rev-vdW-DF2 run on ZrTeSe4 [C2/m, no. 12], (100) plane strained biaxially by +1.5% finished: V/N = 27.0 Å³ per atom
r2SCAN run on MnPtNi2 [P4/mmm, no. 123] finished: formation enthalpy = -0.37 eV/atom
QSGW run on sodium yttrium oxide [I41/amd, no. 141] finished: computed band gap E_g = 7.74 eV
rev-vdW-DF2 run on MoW2Se3Te3 [P3m1, no. 156], 1 GPa finished: average DOS within approximately ±0.2 eV of the Fermi level = 0.363 states/eV per atom
r2SCAN+rVV10 run on BaPt3Si [P4/nmm, no. 129] finished: formation enthalpy = -0.81 eV/atom
r2SCAN+D3(BJ) run on KAg2PS4 [I-42m] finished: V/N = 22.0 Å³ per atom; vs expt.: volume 22.56 Å³/atom (diffraction)
r2SCAN+rVV10 run on InAl5N5Sb [P3m1, no. 156] finished: formation enthalpy = -1.33 eV/atom
r2SCAN run on ZrFe5B2 [Immm, no. 71] finished: computed band gap E_g = 0.00 eV
HSE06 run on RbYIn2Br6 [R3, no. 146], (10-10) plane strained biaxially by -0.8% finished: c = 20.95 Å, ρ_calc = 3.598 g/cm^3, nearest-neighbor distance averaged over all atoms = 2.951 Å, shortest In–neighbor distance in the first coordination shell = 3.246 Å, maximum distance from In to its first-shell neighbors = 3.491 Å
PBEsol+DMFT run on MnCoFe2Ni2 [P2/m, no. 10], using the MnCoPt2Ni2 cell parameters finished: largest long-lived d-shell local moment in the paramagnetic state = 3.495 μ_B, maximum short-time (τ = 0) d-shell moment = 3.664 μ_B
PET-OMat-S (machine-learned potential) run on Zr15Ru [Pm-3m, no. 221] finished: lowest ω_opt(Γ) (< 0 if imaginary) = -56.59 1/cm
HSE06 run on KHf3O2 [Immm, no. 71] finished: formation enthalpy = -1.15 eV/atom
r2SCAN run on TiMnTe4 [C2/m] finished: computed band gap E_g = 0.00 eV
HSE06 run on RbCeS2 [R-3m], +2.25% shear strain between [11-20] and [0001] finished: net magnetic moment μ = 0.25 μ_B/atom
MACE-MPA-0 (machine-learned potential) run on Zn3Al2Se6 [R3] finished: isotropic shear modulus μ (Hill approximation) = 24.16 GPa, Hill Young's modulus E_H = 61.65 GPa, C11 = 76.52 GPa, C12 = 33.02 GPa, C13 = 24.31 GPa, C33 = 97.10 GPa
HSE12s run on LaHfPO6 [P312, no. 149], using the LaHfSbO6 cell parameters (remark: doubtful) finished: hole conductivity effective mass (directional harmonic mean) = 3.684 mₑ